First-principles data

Calculations on rock-salt RbCl in Fm-3m with r²SCAN yield a volume per atom of 36.2 Å3/atom. In experiments on it, the volume is 35.63 Å³/atom (diffraction).
With MS-PBEl, we obtain for HfVSi<sub>2</sub>C<sub>4</sub> in #156 a D(E) averaged from about 0.2 eV below to about 0.2 eV above E<sub>F</sub> of 0.232 states/eV per atom.